Computed values

formula	space group	case	measured	theory	theoretical band gap [eV]
cadmium tin arsenide	Aem2, No. 39	-	CdSnAs2 (I-42d): band gap 0.26 eV	r²SCAN	0.00
VCrB7C	Pm	-	-	AM05	0.00
orthorhombic LaScO3	Pnma	+1.5% uniaxial strain along [001]	unstrained LaScO3 (Pnma): band gap 6.0 eV (onset of optical conductivity)	GGA-PBEsol	3.86
MgIn	P-6m2	-	-	DFT-LDA	0.00
Sr₃ZrRuO₇	I4mm, No. 107	under an applied pressure of 4 GPa	-	HSE	0.00
AgCu3In2	Amm2	+2.4% biaxial strain in the (001) plane	-	GGA-PBEsol	0.00
ScAlN₂	C2/m, No. 12	-	-	GGA-PBE	0.71
2H-silicon carbide	-	under an applied pressure of 15 GPa	SiC (2H, P63mc) at ambient pressure: band gap 3.2 eV	GW (G0W0@PBE)	3.09
Pb₂HfTiO₆	P4/mmm, No. 123	under an applied pressure of 3 GPa	-	HSE	2.82
FeNiB	Ima2, No. 46	-	-	GGA-PBEsol	0.00
indium oxide	R-3, No. 148	-	In2O3 (Ia-3): band gap 2.8 eV (indirect)	HSE06@PBE	2.46
B2 cesium bromide	-	under an applied pressure of 1.5 GPa	CsBr (Pm-3m) at ambient pressure: band gap 7.3 eV	HSE06@PBE	5.84
double perovskite Ba₂AgO₆I	-	-	-	GGA-PBEsol	0.00
fluorite-type SnO2	Fm-3m	on the lattice of ZrO2	SnO2 (phase not stated): band gap 3.5 eV (approximate value, undoped n-type)	DFT-LDA	0.46
Hg2BiBr	R-3m	at 4 GPa	-	r²SCAN	0.00
SrMgH4	Cmc21	-	-	GGA-PBE	2.74
wurtzite aluminum phosphide	-	-	AlP (zincblende, F-43m): band gap 2.45 eV (298 K, indirect)	GLLB-SC	3.29
Ti₃GeO₈	Cmmm, No. 65	+2.4% (010) biaxial strain	-	GW (G0W0@PBE)	2.57
TaW₂MoTe₈	Pmm2, No. 25	-	-	optB88-vdW	0.00
magnesium metastannate	C2/m, No. 12	fixed CdSnO₃ cell	MgSnO3 (phase not stated): optical gap 3.38 eV (film, direct allowed, spray-deposited from 1:1 Mg:Sn solution, annealed at 500 C, Tauc plot)	HSE06@PBE	2.55
PtNiSi₄	R-3m, No. 166	-	-	GGA-PBE	0.00
MgAl2S4	Fd-3m	+1% biaxial strain in the (001) plane	unstrained MgAl2S4 (Pnma): band gap 4.14 eV (single crystal, 300 K, optical energy gap)	HSE	3.40
ZrCu₂Al	Fm-3m, No. 225	fixed ZrCu₂Cd cell	-	GGA-PBE	0.00
NbMoS₄	P-6m2, No. 187	+1% (0001) biaxial strain	-	PBE+D3(BJ)	0.00